Computed values

* BaKSb (space group P31m): DFT-HSE06 calculated largest gap near EF 1.204 eV, calculated gap between the highest occupied and lowest unoccupied levels 1.204 eV
* HgBr2 (mercury(II) bromide) (space group P-3m1), neutral bromine vacancy defect (VBr), 27-atom cell: rev-vdW-DF2 calculated largest gap near EF 1.230 eV, calculated gap between the highest occupied and lowest unoccupied levels 0.000 eV [experiment: undoped HgBr2 (Cmc21): band gap 3.6 eV (diffuse reflectance)]
* scheelite-type CaMoO4 (space group I41/a), Ge substituting for O, 1 in 16: DFT-HSE06 calculated largest gap near EF 2.099 eV, calculated gap between the highest occupied and lowest unoccupied levels 1.432 eV [experiment: undoped CaMoO4 (I41/a): band gap 4.76 eV (single crystal, optical absorption edge)]
* GaAl3P2As2 (space group R3m), neutral P-on-Al antisite (next to 3 As and 1 P), 32-atom cell: DFT-r2SCAN (remark: doubtful) calculated largest gap near EF 0.304 eV
* ZnCd4Te5 (space group Cm), sulfur dopant on a tellurium site (STe) (site 3 of 5), 1 in 15: TPSSh calculated largest gap near EF 1.546 eV, calculated gap between the highest occupied and lowest unoccupied levels 1.546 eV [experiment: undoped ZnCd4Te5 (alloy, F-43m): band gap 1.57 eV (300 K, optical transmission cut-on)]
* TiCaP2O8 (space group C2/m), neutral phosphorus self-interstitial (P_{i}), 36-atom cell: r2SCAN+D3(BJ)-ATM calculated largest gap near EF 2.523 eV, calculated gap between the highest occupied and lowest unoccupied levels 0.247 eV
* scheelite-type strontium molybdate, cadmium dopant on a strontium site (CdSr), 1 in 4: GW (G₀W₀@HSE06) calculated largest gap near EF 5.626 eV, calculated gap between the highest occupied and lowest unoccupied levels 5.626 eV
* MoBi2O6 (space group P4_2/mnm), tin dopant on a bismuth site (SnBi), 12.5% Sn: DFT-HSE06 (remark: doubtful: the k-mesh, or the interpolation on it, may be too coarse) calculated largest gap near EF 1.480 eV, net spin magnetic moment per cell 0.000 μ_B, maximum atom-resolved spin moment 0.002 μ_B [experiment: undoped MoBi2O6 (Pca21): optical gap 2.66 eV (powder, diffuse reflectance Tauc plot)]